Simulation summary

[MACE-MPA-0 (machine-learned potential)] Au5Pd2W in Fmmm: Hill-averaged shear modulus GH = 39.59 GPa, E_Hill = 109.0 GPa, Poisson's ratio (Voigt–Reuss–Hill average) = 0.376, polycrystalline longitudinal sound velocity = 3.457 km/s, polycrystalline shear wave velocity = 1.539 km/s, Debye temperature from elastic constants = 200.5 K
[rigid-ion Morse (force field)] BaO5Ti2 in Pnma, (100) biaxial strain, ε = -0.75%: E_strained − E_unstrained = 0.900 meV atom⁻¹, mean in-plane stress (negative in compression) = -1.413 GPa
[r2SCAN meta-GGA] HfLaO6Sb in P312, (11-20) biaxial strain, ε = -1%: a-axis length = 5.355 Å, cell parameter along the c axis = 5.096 Å, theoretical density = 6.956 g/cc, mean distance to the closest neighbouring atom = 2.050 Å, shortest center-to-vertex distance in the Sb coordination polyhedron = 1.987 Å, distance from Sb to its farthest first-shell neighbor = 1.995 Å
[WC] β-HgS in F-43m, -3.6% uniaxial deformation along [111], cell otherwise fixed: E_strained − E_unstrained = 9.785 meV atom⁻¹, uniaxial tensile stress (negative in compression) = -3.265 GPa
[DFT (PBEsol)] Cu2Cr3TaS8 in R-3m (remark: not the ground state): compression modulus = 94 GPa
[r2SCAN+D3(BJ)] C28H22O2S4 in P21/c: volume per atom = 10.6 Å3/atom; vs experiment: volume = 10.96 Å³/atom (173 K, diffraction)
[HSE06+D3] C6H12Se2 in P-1, at a pressure of 2 GPa: distance from C to its farthest first-shell neighbor = 1.484 Å, relative change in volume ΔV/V0 = -14.40 %
[DFT (PBEsol)] Fe3MnTe4 in P-42m (remark: without LO-TO splitting): maximum zone-center phonon frequency (no LO-TO splitting) = 243 cm-1
[r2SCAN meta-GGA] AgAl5PtRh in P3m1: theoretical density = 7.131 g/cc, mean distance to the closest neighbouring atom = 2.532 Å, a-axis length = 4.251 Å, cell parameter along the c axis = 8.046 Å, mean distance between the platinum site and the 14 closest atoms = 2.848 Å
[MS1] IrLaO6Sb in P-31c: mean density of states in a window of roughly ±0.4 eV centred on EF = 0.439 states/eV per atom, spin polarization ratio near the Fermi energy = -58.12 %, maximum spin magnetic moment on a single atom = 0.658 μB
[PET-OMAD-S (machine-learned potential)] ordered PbCd0.5Hg0.5Se2 in I-42m: wavenumber of the lowest-lying optical phonon at the Brillouin zone centre (negative if imaginary) = 25.11 cm-1
[DFT-LDA] ordered Hg0.2Zn0.8S0.6Se0.4 in Imm2: volume per atom = 21.0 Å3/atom
[DFT-LDA] HfPSiZr in P-6m2: mean density of states in a window of roughly ±0.2 eV centred on EF = 0.638 states/eV per atom
[BLYP] AgCu5Ta2Ti2 in P4mm: magnetic moment = 0.00 μB/atom
[vdW-DF-cx] Cr6Ge6Zr in P6/mmm: mean density of states in a window of roughly ±0.4 eV centred on EF = 0.853 states/eV per atom
[HSE06 hybrid DFT] Si in Ia-3: volume per atom = 18.1 Å3/atom; vs experiment: volume = 18.26 Å³/atom (diffraction)
[MACE-MPA-0 (machine-learned potential)] CoGeTi in P63/mmc: compression modulus = 172 GPa
[PET-OMAD-S (machine-learned potential)] CuRuSc2 in Fm-3m: compression modulus = 119 GPa
[MN15-L] A15 Cr3Pt, at a pressure of 2.5 GPa: mean density of states in a window of roughly ±0.2 eV centred on EF = 1.324 states/eV per atom
[r2SCAN meta-GGA] CaCoRhSiSn in Imm2: volume per atom = 18.2 Å3/atom
[LDA (VWN)] Au2NiPd3 in P4/mmm, at the lattice parameters of Pd3NiCu2: mean density of states in a window of roughly ±0.2 eV centred on EF = 0.952 states/eV per atom, spin polarization ratio near the Fermi energy = -14.02 %, maximum spin magnetic moment on a single atom = 0.415 μB
[r2SCAN meta-GGA] B4Mn in Immm, (100) biaxial strain, ε = +1.2%: magnetic moment = 0.13 μB/atom
[PET-OMat-S (machine-learned potential)] Ni3Rh2 in I4/mmm: formation energy per atom = 0.05 eV/atom
[HSE06 hybrid DFT] Ca2Ag7AuP4 in Pm, +2.4% biaxial strain in the (001) plane: mean density of states in a window of roughly ±0.4 eV centred on EF = 0.103 states/eV per atom